Simulation summary

Compound, Space group, System, Method, Remark, Result, measured
Pd4NiCo, "Amm2, orthorhombic", lattice parameters set to IrNiPd4 values, vdW-DF2, -, DOS within ~0.2 eV of E_F 1.533 states/eV per atom; spin polarisation of the electronic states near the Fermi level -75.24 %; maximum local spin moment 2.091 Bohr magnetons, -
ordered Pb2Se2.5S0.5, "C2/m, monoclinic", -, HSE06 hybrid DFT, -, calculated energy gap 0.00 eV, -
Ta4Zr4TeSe3, "I4mm, tetragonal", -, HSE06+D3(BJ), -, cell volume per atom 19.4 Å^3/atom, -
InZnRh4Sc2, "R-3m, rhombohedral", -, PET-OMat-S (machine-learned potential), without LO-TO splitting, highest-frequency Γ mode without LO–TO splitting 233 1/cm, -
FeP, "I4/mmm, tetragonal", -, rMS-RPBEl, -, cell volume per atom 13.2 Å^3/atom, FeP (Pna21): volume = 11.65 Å³/atom (diffraction)
LiRbTeBr4Cl2, "C2, monoclinic", -, MGGAC, doubtful, directional harmonic mean hole mass ⟨1/m_h*⟩⁻¹ 4.209 mₑ, -
VInAgF6, "F-43m, cubic", -, DFT-LDA, -, DOS within ~0.2 eV of E_F 0.899 states/eV per atom; spin polarisation of the electronic states near the Fermi level 100 %; maximum local spin moment 1.032 Bohr magnetons, -
CuTi6P2, "P-62m, hexagonal", -, PET-MAD-S 1.6 (machine-learned potential), -, softest optical mode frequency at q = 0 (negative if unstable) 156.5 1/cm, -
MnFe11Ir4, Pm-3m, +1.6% biaxial strain in the (001) plane, WC, -, DOS within ~0.4 eV of E_F 0.962 states/eV per atom; spin polarisation of the electronic states near the Fermi level 6.86 %; maximum local spin moment 2.892 Bohr magnetons, -
RbZn4As3, P4/mmm, -, r2SCAN meta-GGA, -, cell volume per atom 22.4 Å^3/atom, "volume = 22.52 Å³/atom (200 K, diffraction)"
HfLaSbO6, "P312, trigonal", ε_biax = -0.5% in the (11-20) plane, MS1, -, calculated energy gap 3.90 eV, -
IrNaCs2Cl6, "Fm-3m, cubic", lattice parameters set to Cs2AgIrCl6 values, HSE06 hybrid DFT, -, calculated lowest direct band-gap energy E_dir 3.133 eV; directional harmonic mean hole mass ⟨1/m_h*⟩⁻¹ 2.816 mₑ, -